{"formula": "ilmenite-type sodium manganese trichloride", "case": "ε_biax = +3% in the (11-20) plane", "xc": "r²SCAN", "net magnetization [μB per atom]": 1.00}
{"formula": "MgPt2Ni", "sg": "C2/m, monoclinic", "xc": "PBEsol+SOC", "net magnetization [μB per atom]": 0.11}
{"formula": "MnMoF6", "sg": "R-3, rhombohedral", "xc": "WC", "net magnetization [μB per atom]": 0.88}
{"formula": "ZrVRu2", "sg": "P4/mmm, tetragonal", "case": "using the ZrTaRu2 cell parameters", "xc": "r²SCAN", "remark": "doubtful", "net magnetization [μB per atom]": 0.24}
{"formula": "Ni5PtCo2", "sg": "I4/mmm, tetragonal", "xc": "OFR2", "net magnetization [μB per atom]": 0.91}
{"formula": "CoAu2CuSn2", "sg": "Immm", "case": "-0.75% uniaxial strain along [100]", "xc": "AM05", "remark": "not the ground state", "net magnetization [μB per atom]": 0.14}
{"formula": "MnNi3Ga2", "sg": "P-3m1, trigonal", "case": "ε_biax = -1.5% in the (0001) plane", "xc": "MS-PBEl", "net magnetization [μB per atom]": 0.73}
{"formula": "Hf2TiVN", "sg": "P4/mmm, tetragonal", "case": "using the Hf2TiTaN cell parameters", "xc": "rev-vdW-DF2", "net magnetization [μB per atom]": 0.00}
{"formula": "NiFBr", "sg": "P21/m", "xc": "rVV10", "net magnetization [μB per atom]": 0.67}
{"formula": "cubic perovskite strontium ferrate(IV)", "sg": "Pm-3m, cubic", "case": "ε_biax = +3% in the (110) plane", "xc": "rVV10", "net magnetization [μB per atom]": 0.70, "experiment": "unstrained SrFeO3 (Pm-3m): saturation moment per atom = 0.7 μB (in a saturating field, 4 K, pulsed-field magnetization along [111])"}
{"formula": "CrGeS2", "sg": "R-3m, rhombohedral", "case": "using the CrSnS2 cell parameters", "xc": "GGA-PBEsol", "net magnetization [μB per atom]": 0.70}
{"formula": "Sc2Co2RuIr", "sg": "C2/m", "xc": "GGA-PBEsol", "net magnetization [μB per atom]": 0.12}
{"formula": "Sr6AlFeO2", "sg": "Fm-3m, cubic", "case": "under uniaxial strain of -0.5% in the [111] direction", "xc": "HSE", "net magnetization [μB per atom]": 0.11}
{"formula": "HgMnSe2", "sg": "R3m", "xc": "optB88-vdW", "remark": "not the ground state", "net magnetization [μB per atom]": 1.25}
{"formula": "Ca3Mn2O5", "sg": "Immm", "xc": "WC", "net magnetization [μB per atom]": 0.67}
{"formula": "MnAu5", "sg": "P-62m", "case": "at 6 GPa", "xc": "LDA", "net magnetization [μB per atom]": 0.70}
{"formula": "Rb2MnGeS4", "sg": "I-42m, tetragonal", "xc": "r2SCAN+rVV10", "net magnetization [μB per atom]": 0.00}
{"formula": "Ni9Ga2Ge", "sg": "P-3m1", "xc": "r²SCAN", "net magnetization [μB per atom]": 0.19}
{"formula": "TiAg3", "sg": "P6_3/mmc, hexagonal", "xc": "HSE", "net magnetization [μB per atom]": 0.52}
{"formula": "VMoF6", "sg": "R-3", "case": "+2.25% uniaxial strain along [11-20], other dimensions held", "xc": "HSE", "net magnetization [μB per atom]": 0.62}
{"formula": "Mn2NiPt9", "sg": "P-3m1, trigonal", "case": "ε_biax = +1.6% in the (0001) plane", "xc": "v2-sregTM", "net magnetization [μB per atom]": 0.82}
{"formula": "EuMnSbF", "sg": "Pmmn, orthorhombic", "xc": "r²SCAN", "net magnetization [μB per atom]": 0.00}
{"formula": "ScRuCo2C", "sg": "P4/mmm, tetragonal", "xc": "PBEsol+SOC", "net magnetization [μB per atom]": 0.19}
{"formula": "RuAg", "sg": "P3m1, trigonal", "xc": "r2SCAN-L", "net magnetization [μB per atom]": 0.17}
{"formula": "Hf3MoZr2C2N4", "sg": "Amm2, orthorhombic", "xc": "LDA", "net magnetization [μB per atom]": 0.03}
{"formula": "Mo3Co", "sg": "Pm-3n, cubic", "case": "using the Mo3Al cell parameters", "xc": "LDA+SOC", "net magnetization [μB per atom]": 0.30}
{"formula": "FeIr3Rh", "sg": "Cm, monoclinic", "xc": "GGA-PBEsol", "remark": "not the ground state", "net magnetization [μB per atom]": 0.53}
{"formula": "half-Heusler ErPdBi", "xc": "GGA-PBEsol", "net magnetization [μB per atom]": 0.89}
{"formula": "Sc2ZrTiAg8", "sg": "I4/mmm", "xc": "r²SCAN", "net magnetization [μB per atom]": 0.11}
{"formula": "Fe5Co3", "sg": "R32, rhombohedral", "xc": "r²SCAN", "net magnetization [μB per atom]": 2.39}
{"formula": "Mn2AuGe", "sg": "P4/mmm", "xc": "r2SCAN+rVV10", "net magnetization [μB per atom]": 2.05}
{"formula": "Mn2N", "sg": "Pnnm", "xc": "BLYP", "net magnetization [μB per atom]": 1.40}